formula  space group  method  result  experiment
tetragonal KCdP  P4/nmm  HSE06 hybrid DFT  theoretical smallest direct gap 1.29 eV  -
tetragonal CuScTe2  I-42d  HSE06 hybrid DFT  theoretical smallest direct gap 1.99 eV  -
rhombohedral TlSbF6  R-3  HSE06 hybrid DFT  theoretical smallest direct gap 5.54 eV  -
CaCrSi4O10  P4/ncc  r2SCAN+U  theoretical smallest direct gap 3.33 eV  -
CaInAlTe4  P4/nbm  HSE06 hybrid DFT  theoretical smallest direct gap 1.55 eV  -
tetragonal EuZnAsF  P4/nmm  r2SCAN meta-GGA  theoretical smallest direct gap 0.29 eV  -
trigonal BiAlTeO6  P312  HSE06 hybrid DFT  theoretical smallest direct gap 4.02 eV  -
tetragonal HfSi2PoO8  I-4  HSE06 hybrid DFT  theoretical smallest direct gap 5.64 eV  -
brownmillerite Ba2In2O5  -  r2SCANh  theoretical smallest direct gap 2.13 eV; density ρ 6.38 g/cm³  optical gap = 2.94 eV (at an unstated temperature, by diffuse reflectance spectroscopy, on a polycrystal)
trigonal Pd3P2S8  P-3m1  HSE06 hybrid DFT  theoretical smallest direct gap 2.80 eV  -
tetragonal CsCaBi  P4/nmm  HSE06 hybrid DFT  theoretical smallest direct gap 1.81 eV  -
orthorhombic GaAlO3  Pna21  HSE06 hybrid DFT  theoretical smallest direct gap 5.27 eV  GaAlO3 (alloy, R-3c): band gap = 6.45 eV (film, XPS energy-loss onset)
hexagonal BiTeCl  P63mc  HSE06 hybrid DFT  theoretical smallest direct gap 1.84 eV  band gap = 0.77 eV (an absorption edge that doping may raise slightly, at 5 K, by infrared transmission, on thin flakes)
Tl2SrXeS2  R-3m  r2SCAN+rVV10  theoretical smallest direct gap 2.60 eV  -
rhombohedral TlLaO2  R-3m  HSE06 hybrid DFT  theoretical smallest direct gap 2.82 eV  -
monoclinic Be(OH)2  C2  HSE06 hybrid DFT  theoretical smallest direct gap 7.15 eV  -
cubic Rb2LiYF6  Fm-3m  HSE06 hybrid DFT  theoretical smallest direct gap 9.35 eV  -
tetragonal TlPb2O2Br  P4mm  HSE06+D3  theoretical smallest direct gap 1.99 eV; density ρ 8.76 g/cm³; formation energy ΔEcp relative to the most competing phases 36 meV atom⁻¹  -
cubic NbIrSn  F-43m  r2SCAN meta-GGA  theoretical smallest direct gap 1.36 eV  -
LaN  R3m  HSE06 hybrid DFT  theoretical smallest direct gap 1.67 eV; density ρ 6.84 g/cm³  LaN (cubic, Fm-3m): density = 6.73 g/cm³ (298 K)
tetragonal NbIO6  P-421m  HSE06 hybrid DFT  theoretical smallest direct gap 3.18 eV  -
orthorhombic V2Mo2O11  Imm2  HSE06 hybrid DFT  theoretical smallest direct gap 3.44 eV  -
Tl3BS3  R3m  HSE06 hybrid DFT  theoretical smallest direct gap 1.50 eV  -
tetragonal NaBaHO  P4/mmm  HSE06 hybrid DFT  theoretical smallest direct gap 3.42 eV  -